DFT results

| compound | space group | system | functional | remark | result | expt. |
|---|---|---|---|---|---|---|
| InGaB2As3Sb | Cm, #8 | - | PBEsol | without LO-TO splitting | highest zone-center phonon frequency 600 cm⁻¹ | - |
| KAlF2Cl2 | P4/mmm, #123 | - | PET-OMat-S (machine-learned potential) | - | volume 18.9 Å³ per atom | - |
| Hf3Se | Cmcm | - | HSE06 | - | formation energy -0.64 eV per atom | - |
| Ga2AlBP4 | P-42m | - | PBEsol | without LO-TO splitting | highest zone-center phonon frequency 590 cm⁻¹ | - |
| Ca3As2P | P-62m, #189 | +0.75% [0001] uniaxial strain | r²SCAN | - | lattice constant a 7.769 Å; lattice constant c 5.892 Å; density 3.246 g/cm³; mean distance to the nearest neighbour 2.708 Å; shortest distance from As to its first shell of neighbours 2.545 Å; longest distance from As to its first shell of neighbours 2.545 Å | - |
| NiRh4Al5 | P4/m, #83 | - | MACE-MPA-0 (machine-learned potential) | - | formation energy -1.01 eV per atom | - |
| Tl3In2P3S3 | Pmm2, #25 | - | PBEsol | - | formation energy -0.07 eV per atom | - |
| SrPd2GeP | I4mm, #107 | - | r²SCAN+SOC | - | volume 18.7 Å³ per atom | - |
| Mg3CuO4 | Pm-3m, #221 | - | r²SCAN | - | volume 9.2 Å³ per atom | - |
| Mo2GaC MAX phase | P63/mmc, #194 | - | LDA (VWN) | - | density of states within about 0.2 eV of the Fermi level 0.574 states/eV per atom | - |
| RuB2 | Pmmn | - | HISS | without LO-TO splitting | highest zone-center phonon frequency 878 cm⁻¹ | - |
| Zr3HfCN3 | Amm2, #38 | - | r²SCAN+SOC | - | density of states within about 0.2 eV of the Fermi level 0.268 states/eV per atom | - |
| rocksalt MgSe | - | - | DD-r²SCANH | - | computed band gap 3.23 eV | MgSe (zinc blende, F-43m): band gap 4.05 eV (300 K) |
| NbAs | I41md | - | SOGGA11 | without LO-TO splitting | highest zone-center phonon frequency 256 cm⁻¹ | highest zone-centre phonon 268 cm⁻¹ (at room temperature, by Raman spectroscopy, on a single crystal) |
| ScPdCuGe2 | I-4m2, #119 | biaxial ε_∥ = -2.4%, (001) plane | SevenNet-l3i5 (machine-learned potential) | - | volume 16.3 Å³ per atom | - |
| diamond-cubic Ge | Fd-3m | - | LDA | without LO-TO splitting | highest zone-center phonon frequency 291 cm⁻¹ | highest zone-centre phonon 301 cm⁻¹ (diamond type, Raman scattering) |
| ScAl2Si2 | P-3m1, #164 | - | PBEsol | - | resistivity at 300 K 15.4 μΩ cm | - |
| ZrRhPtAu | Pmmm, #47 | - | LDA | - | formation energy -0.83 eV per atom | - |
| HfNbCSn | P-6m2 | - | HSE06 | - | density of states within about 0.2 eV of the Fermi level 0.475 states/eV per atom | - |
| MgBeSe2 | P-4m2, #115 | - | PET-OMAD-S (machine-learned potential) | doubtful: the cell and its end members may not have kept one structure | energy of mixing from MgSe and BeSe in the F-43m structure 64.67 meV/atom | - |
| MgB2GeN4 | I-42m | +1.2% uniaxial strain along [100] | GW (G0W0@HSE06) | - | computed smallest direct gap 4.826 eV | - |
| HfCu3 | Pm-3m, #221 | in the VCu3 lattice | rVV10 | - | lowest optical phonon at the zone centre (negative if imaginary) 101.7 cm⁻¹ | - |
| TaSi | I41/amd | on the lattice of TaAl | MS2 | - | density of states within about 0.2 eV of the Fermi level 0.755 states/eV per atom; mean Fermi velocity 4.358 10⁵ m/s | - |
| Na2PbHgCl6 | R3, #146 | +1.5% uniaxial deformation along [1-100], cell otherwise fixed | MACE-MPA-0 (machine-learned potential) | - | energy relative to the unstrained cell 0.624 meV/atom; uniaxial stress, positive in tension 0.466 GPa | - |